{"formula": "ordered Mg₀.₇₅Hg₀.₂₅S₀.₇₅Se₀.₂₅", "sg": "Cm", "xc": "LDA", "computed minimum direct energy gap [eV]": 1.396}
{"formula": "ordered Cd₀.₂₅Hg₀.₇₅O", "sg": "Pm", "case": "(010) in-plane biaxial strain of -2%", "xc": "optB86b-vdW", "computed minimum direct energy gap [eV]": 1.069}
{"formula": "ordered Ga₀.₂₅Al₀.₇₅Sb₀.₇₅As₀.₂₅", "sg": "Pm", "xc": "PBE0", "computed minimum direct energy gap [eV]": 1.516}
{"formula": "Li₂ZnSi", "sg": "F4̄3m", "xc": "HSE06", "computed minimum direct energy gap [eV]": 1.719}
{"formula": "CuAlSe₂", "sg": "P4₂/m", "case": "(001) in-plane biaxial strain of +0.75%", "xc": "r²SCANh", "computed minimum direct energy gap [eV]": 3.925, "E_strain [meV atom⁻¹]": 0.090, "mean in-plane stress σ∥ (positive = tensile) [GPa]": 0.165, "lab value": "unstrained CuAlSe2 (chalcopyrite, I-42d): band gap = 2.67 eV (298 K)"}
{"formula": "B₂Al₃P₂As₃", "sg": "R3m", "xc": "HSE06", "computed minimum direct energy gap [eV]": 1.291}
{"formula": "BaMgOS", "sg": "P6₃mc", "xc": "HISS+SOC", "computed minimum direct energy gap [eV]": 5.285}
{"formula": "ordered In₀.₄Ga₀.₂Al₀.₄P", "sg": "I4̄m2", "case": "[110], [001] shear strain component = +0.75%", "xc": "HSE06", "computed minimum direct energy gap [eV]": 2.221}
{"formula": "YBiO₄", "sg": "C2/c", "xc": "DD-r²SCANH", "computed minimum direct energy gap [eV]": 2.808}
{"formula": "YScO₃", "sg": "Imma", "case": "at 10 GPa", "xc": "r²SCAN0", "computed minimum direct energy gap [eV]": 6.601}
{"formula": "Ba₂AlAsO₆", "sg": "Fm3̄m", "xc": "HSEsol", "computed minimum direct energy gap [eV]": 2.672}
{"formula": "ordered Mg₀.₂₅Cd₀.₂₅Zn₀.₅S", "sg": "I4̄2m", "case": "-0.75% strain applied along the [110] axis", "xc": "r²SCAN+D3(BJ)", "computed minimum direct energy gap [eV]": 2.596}
{"formula": "ZnTe", "sg": "P6₄22", "case": "-1.6% strain applied along the [11̄00] axis", "xc": "HSEsol", "computed minimum direct energy gap [eV]": 1.351, "lab value": "unstrained ZnTe (zincblende, F-43m): band gap = 2.28 eV (300 K)"}
{"formula": "LuCuO₂", "sg": "P6₃/mmc", "case": "(101̄0) in-plane biaxial strain of -1%", "xc": "PBEsol+D3(BJ)", "computed minimum direct energy gap [eV]": 2.465}
{"formula": "HfPt₂Se₅Te", "sg": "Cm", "xc": "evGW@r²SCAN", "computed minimum direct energy gap [eV]": 1.372}
{"formula": "3C-AlN", "case": "[001], [110] shear strain component = +2.4%", "xc": "PBEsol", "computed minimum direct energy gap [eV]": 3.942, "lab value": "AlN (F-43m): smallest direct gap = 5.93 eV (film, spectroscopic ellipsometry)"}